SevenNet-l3i5 (machine-learned potential) predicts that clinoenstatite (MgSiO3) (space group P21/c) (+1.6% biaxial strain in the (010) plane) has a volume per atom of 11.0 Å^3/atom. Experiment gives unstrained MgSiO3 (P21/c) a volume of 10.39 Å³/atom (diffraction).
MACE-MPA-0 (machine-learned potential) gives ordered Ba0.5Sr0.5NbO3 (space group No. 123) a bulk elastic modulus of 163 GPa.